Simulation summary

beta-PbO₂ (space group P4₂/mnm) by r2SCAN+U+rVV10 => atomic volume 14 Å^3/atom; vs lab value: volume 13.88 Å³/atom (diffraction)